Calculated properties

(110)-oriented PbSn4SeTe4 surface (space group I4mm), thickness t = 9.6 Å | PBE | average nearest-neighbor distance: 2.981 Å | separation of the film's two opposite outermost atomic planes: 6.498 Å | shortest interatomic distance: 2.747 Å
Cu2ScAlO4 (space group P2/m), neutral missing Al atom, 32 atoms per supercell | PBEsol (remark: doubtful) | calculated largest energy gap near the Fermi level: 2.689 eV
(010)-oriented GeSi2N4 surface (space group P21/m), thickness t = 7.4 Å | revPBE+D3 | calculated E_g (direct): 0.996 eV
CoAl6 (space group C2/m) | MEAM (force field) (remark: without LO-TO splitting) | highest-frequency Γ mode without LO–TO splitting: 355 cm⁻¹
SiGe3O8 (space group C2) | MACE-MPA-0 (machine-learned potential) | average volume per atom: 16 A^3/atom
clausthalite (PbSe) | PBEsol | compression modulus: 54 GPa [experiment: bulk modulus = 54.1 GPa]
In4P3As (space group I212121) | PBE+rVV10L (remark: doubtful: it includes the strain energy of another functional's geometry) | heat of formation: -0.2 eV/atom
In2TeSe, (110) film, about 9 Å thick ({100} on the underlying cubic axes), with Sc for the outermost In | PBE (remark: doubtful: the k-mesh, or the interpolation on it, may be too coarse) | density of states within about 0.2 eV of the Fermi energy: 0.594 states/eV per atom
(010)-oriented TiSi surface (space group Cmmm), thickness t = 10.3 Å | PBEsol | average nearest-neighbor distance: 2.616 Å | separation of the film's two opposite outermost atomic planes: 8.357 Å | shortest interatomic distance: 2.615 Å
SiH (space group P-3m1), atomically thin sheet, 2-layer | HSE06@PBE | calculated E_g (direct): 3.027 eV
AgI (space group I-4m2), neutral Li interstitial, under +3% of biaxial strain in the (001) plane, 32-atom cell | PBE (remark: doubtful: the moment doesn't fit the electron count, so bands are partly filled on this k-mesh) | total spin moment m_s of the cell: 0.750 Bohr magnetons | maximum local spin moment: 0.117 Bohr magnetons
2H-SiC, neutral missing C atom, 48 atoms per supercell | PBEsol (remark: doubtful) | calculated largest energy gap near the Fermi level: 1.464 eV [experiment: undoped SiC (2H, P63mc): band gap = 3.2 eV]
TaVSe8 (space group P422) | PBEsol | density of states within about 0.4 eV of the Fermi energy: 0.308 states/eV per atom
Ge2SiN4 (space group P21/m) | PBE | calculated E_g (direct): 2.998 eV
Zn2La (space group Fd-3m), neutral H interstitial, 24-atom cell, Zn-rich | PBEsol (remark: doubtful: it includes the strain energy of another functional's geometry) | formation energy E_f: -0.2 eV
Ta4N4SeS3 (space group I4mm) | PBEsol | compression modulus: 217 GPa